- cesium cerium cadmium selenide (CsCeCdSe3) [Cmcm, No. 63]: PBE0 (remark: in its own antiferromagnetic order) total magnetic moment per atom 0.0 μB per atom
- calcite-type VBO3 [R-3c]: revPBE total magnetic moment per atom 0.4 μB per atom; vs measured: saturation moment per atom 0.362 μB (single crystal, static magnetisation)
- molybdenum oxide dichloride [C2/m, No. 12]: r2SCAN+D3 (remark: in its own antiferromagnetic order) total magnetic moment per atom 0.0 μB per atom
- orthorhombic Fe2CuS3: OFR2 (remark: in its own antiferromagnetic order) total magnetic moment per atom 0.0 μB per atom
- NiPS3 [C2/m]: revTPSS (remark: it relaxed far from the starting structure; in its own antiferromagnetic order) total magnetic moment per atom 0.0 μB per atom
- CdCl2-type NiCl2 [R-3m]: vdW-DF2 (remark: in its own antiferromagnetic order) total magnetic moment per atom 0.0 μB per atom
- XA-type CoFe2Si: BEEF-vdW total magnetic moment per atom 1.3 μB per atom; vs measured: saturation moment per atom 1.3 μB (polycrystal, 1.8 K, SQUID magnetometry)
- cubic Laves phase Ru2La: DFT (LDA) total magnetic moment per atom 0.0 μB per atom
- A15 triniobium germanide: vdW-DF2 total magnetic moment per atom 0.0 μB per atom
- europium iron garnet (EuIG): HSEsol total magnetic moment per atom 0.7 μB per atom; vs measured: saturation moment per atom 0.139 μB (garnet, 0 K)
- paramelaconite (Cu4O3): vdW-DF2 (remark: in its own antiferromagnetic order) total magnetic moment per atom 0.0 μB per atom
- alpha-NiS [P63/mmc]: rev-vdW-DF2 total magnetic moment per atom 0.0 μB per atom
- lanthanum osmium antimonide (LaOs4Sb12) [Im-3, No. 204]: DFT (r2SCAN) total magnetic moment per atom 0.0 μB per atom
- rutile MnF2 [P42/mnm]: r2SCAN+rVV10 (remark: in its own antiferromagnetic order) total magnetic moment per atom 0.0 μB per atom
- YbNaP2S6 [P-1, No. 2]: DFT-PBE total magnetic moment per atom 0.1 μB per atom
- O3-VLiO2: LAK (remark: in its own antiferromagnetic order) total magnetic moment per atom 0.0 μB per atom
- C40 vanadium disilicide: rVV10 total magnetic moment per atom 0.0 μB per atom
- rock-salt CrN [Fm-3m]: optB88-vdW (remark: in its own antiferromagnetic order) total magnetic moment per atom 0.0 μB per atom
- chromium gallium carbide [P63/mmc, No. 194]: vdW-DF-cx (remark: in its own antiferromagnetic order) total magnetic moment per atom 0.0 μB per atom
- beta-pyrochlore Os2CsO6: DFT (r2SCAN) (remark: in its own antiferromagnetic order) total magnetic moment per atom 0.0 μB per atom
- L12 Pd3Fe: PBE+D3 total magnetic moment per atom 1.1 μB per atom; vs measured: saturation moment per atom 1.1 μB (Cu3Au type, polycrystal, atomically ordered, extrapolated to 0 K, magnetisation)
- uranium trialuminide [Pm-3m, No. 221]: PBE0 (remark: in its own antiferromagnetic order) total magnetic moment per atom 0.0 μB per atom
- magnesium nickel carbide (MgNi3C) [Pm-3m, No. 221]: DFT-PBE total magnetic moment per atom 0.0 μB per atom
- cobalt iron silicide (Co2FeSi) [Fm-3m, No. 225]: rVV10 total magnetic moment per atom 1.3 μB per atom; vs measured: saturation moment per atom 1.492 μB (L2_1 Heusler, 5 K, SQUID magnetometry)
- tungsten(IV) chloride [C2/m, No. 12]: DFT-PBEsol total magnetic moment per atom 0.0 μB per atom
- lutetium cobalt boride (LuCo3B2) [P6/mmm, No. 191]: optB86b-vdW total magnetic moment per atom 0.0 μB per atom
- orthorhombic lanthanum orthoferrite [Pnma, No. 62]: rev-vdW-DF2 total magnetic moment per atom 0.6 μB per atom; vs measured: saturation moment per atom 0.0088 μB (orthorhombic perovskite, single crystal, in a saturating field, weak ferromagnetic moment of canted antiferromagnet)
- intermetallic Sc5Sn3 [P63/mcm, No. 193]: LAK total magnetic moment per atom 0.0 μB per atom
- intermetallic CeSn3 [Pm-3m, No. 221]: r2SCANh (remark: in its own antiferromagnetic order) total magnetic moment per atom 0.0 μB per atom
- B2 zirconium cobalt [Pm-3m, No. 221]: BLYP total magnetic moment per atom 0.5 μB per atom
- intermetallic ScCo2 [Fd-3m, No. 227]: optB86b-vdW total magnetic moment per atom 0.5 μB per atom
- Yb2CdS4 [Fd-3m]: B3LYP (remark: in its own antiferromagnetic order) total magnetic moment per atom 0.0 μB per atom